Calculated properties

When Na2TlCl3 (Immm, #71) is calculated with DFT-PBEsol, the V/N is 26 Å^3/atom. When Hf3VN4 (Pmm2, #25) is calculated with DFT-r2SCAN, the V/N is 11 Å^3/atom. Experiment gives Mo3Ga (Pm-3n) a volume of 15.06 Å³/atom (40 K, diffraction). We ran PET-OMAD-S (machine-learned potential) on A15 Mo3Ga (Pm-3n) and found that its V/N is 15 Å^3/atom. When RbSiH2 (C2, #5) is calculated with PET-MAD-S 1.6+D3(BJ) (machine-learned potential), the V/N is 24 Å^3/atom. We ran MACE-MPA-0 (machine-learned potential) on Ag2HgGeTe4 (I-4, #82) (ε_biax = -0.75% in the (001) plane) and found that its V/N is 34 Å^3/atom. When Ba3In2As3P (C2) (at 3 GPa) is calculated with HISS, the V/N is 30 Å^3/atom. We ran vdW-DF3-opt1 on TaTiPd2 (P4mm, #99) and found that its V/N is 16 Å^3/atom. In the lab, LiBeSb (P63mc) shows a volume of 16.78 Å³/atom (diffraction). When LiBeSb (F-43m) is calculated with DFT-PBEsol, the V/N is 18 Å^3/atom. We ran PET-OMAD-S (machine-learned potential) on Sr2SbBr (I4_1/amd, #141) and found that its V/N is 35 Å^3/atom. When SrInP (P3m1, #156) is calculated with BLYP+D3, the V/N is 29 Å^3/atom. As measured, CaLi2 (Fd-3m) has a volume of 28.94 Å³/atom (diffraction). We ran DFT-HSE06 on CaLi2 (Fd-3m, #227) and found that its V/N is 29 Å^3/atom. When BaAg2AlSn (Imm2, #44) is calculated with DFT-r2SCAN, the V/N is 25 Å^3/atom. We ran DFT (LDA) on Ag3In2GaO6 (C2/m, #12) and found that its V/N is 13 Å^3/atom. We ran TM on SrLaAsS (R3m, #160) and found that its V/N is 28 Å^3/atom. We ran rev-vdW-DF2 on V2Sn (I4/mmm) (+2% biaxial strain in the (100) plane) and found that its V/N is 16 Å^3/atom. When PdPt5Ag2 (Immm, #71) (+0.8% strain applied along the [001] axis) is calculated with EAM (force field), the V/N is 15 Å^3/atom. When unstrained MoPt2 (Immm) is measured, the volume is 15.06 Å³/atom (diffraction). When MoPt2 (Immm) (-1.5% uniaxial strain along [100]) is calculated with PET-OMat-S (machine-learned potential), the V/N is 15 Å^3/atom. When ordered ScTe0.5S0.5 (R3m, #160) (ε_biax = +2% in the (11-20) plane) is calculated with vdW-DF, the V/N is 23 Å^3/atom. When LuZnPO (R-3m, #166) (-1.6% strain applied along the [1-100] axis) is calculated with MACE-MPA-0 (machine-learned potential), the V/N is 16 Å^3/atom. When ordered GaP0.8Sb0.2 (I-4m2, #119) is calculated with PBEsol+D3(BJ), the V/N is 21 Å^3/atom. We ran DFT-r2SCAN on Ni3In2Sb (P6/mmm, #191) and found that its V/N is 17 Å^3/atom. When ordered Mg0.75Zn0.25S (P-43m, #215) is calculated with DFT-r2SCAN, the V/N is 22 Å^3/atom. When Bi2Sb4O8S (P-1, #2) is calculated with DFT-HSE06, the V/N is 22 Å^3/atom. We ran MACE-MPA-0 (machine-learned potential) on BeZnSe2 (Pmc21) and found that its V/N is 21 Å^3/atom.